We ran PET-MAD-S 1.6 (machine-learned potential) on Zn<sub>6</sub>Cd<sub>3</sub>Mg<sub>3</sub>Se<sub>4</sub>S<sub>8</sub> (Cm) and found that its formation energy from the elements is -1.06 eV atom⁻¹.
When a neutral Se vacancy in ZrSSe (Imma) (24-atom cell, from the pure elements) is calculated with MACE-MPA-0+D3(BJ) (machine-learned potential), the E<sub>f</sub> is 2.25 eV.
We ran DFT (PBE) on the GaNb<sub>2</sub>C (10-10) surface (P6<sub>3</sub>/mmc) (13.4 Å slab) and found that its E<sub>vac</sub> − E<sub>F</sub> is 4.08 eV.
When Ga<sub>Zn</sub> (12-fold site) in Zn<sub>13</sub>Sr (Fm-3c) (substituted fraction x = 1/26) is calculated with PBE+D3(BJ), the mean density of states in a window of roughly ±0.4 eV centred on E<sub>F</sub> is 0.191 states/eV per atom.
When Si-I is calculated with Tersoff (force field), the V/N is 20.0 Å³/atom. Experimentally, Si (Fd-3m) has a volume of 20.02 Å³/atom (diffraction).
When the CoTiSi (10-10) surface (P-62m) (5.2 Å slab) is calculated with DFT (PBEsol), the E<sub>vac</sub> − E<sub>F</sub> is 3.79 eV.
When GaIn<sub>2</sub>P<sub>2</sub>As (Imm2) is calculated with HSE06@PBE, the computed min. direct gap is 0.977 eV.
We ran DFT (PBEsol) on Va<sub>Mo</sub><sup>×</sup> (site 3 of 4) in Mo<sub>2</sub>TiSiC<sub>4</sub> (P3m1) (48-atom host supercell) and found that its mean density of states in a window of roughly ±0.4 eV centred on E<sub>F</sub> is 0.351 states/eV per atom.
We ran EAM (force field) on the (11-20) surface of Ti2Co3Al3 (R3m) (4.1 Å film) and found that its surface energy σ is 1.49 J/m^2.
We ran DFT (PBEsol) on the CrTiSb<sub>2</sub> (10-10) surface (P-3m1) (10.5 Å slab) and found that its mean NN distance is 2.702 angstrom, its film thickness t from the outermost nuclear positions is 9.359 angstrom and its minimum nearest-neighbour distance is 2.679 angstrom.
We ran HSE06@PBE on the baddeleyite-type NbNO (0 1 0) surface (P2<sub>1</sub>/c) (10.0 Å slab) and found that its computed min. direct gap is 1.931 eV. Experiment gives NbNO (P21/c) a band gap of 2.1 eV (film).
When Ir<sub>i</sub><sup>×</sup> in fcc Ir (27-atom host supercell) is calculated with DFT (PBEsol), the displacement d<sub>max</sub> of the most displaced host atom is 0.370 angstrom.